DFT results

Within PBEsol, In3AlP3Sb [Pm, No. 6] is found to have a heat of formation of -0.18 eV/atom.
NbVZr2Ti4As4 [Amm2, No. 38] was studied in PBEsol, where its heat of formation equals -0.81 eV/atom.
ScOs2 [Fd-3m, No. 227] was studied in LDA, where its heat of formation equals -0.30 eV/atom.
Experiment gives TiPd3 (P63/mmc) a formation enthalpy of -260 kJ/mol (powder, direct synthesis calorimetry). L12 TiPd3 [Pm-3m, No. 221] was studied in r²SCAN, where its heat of formation equals -0.66 eV/atom.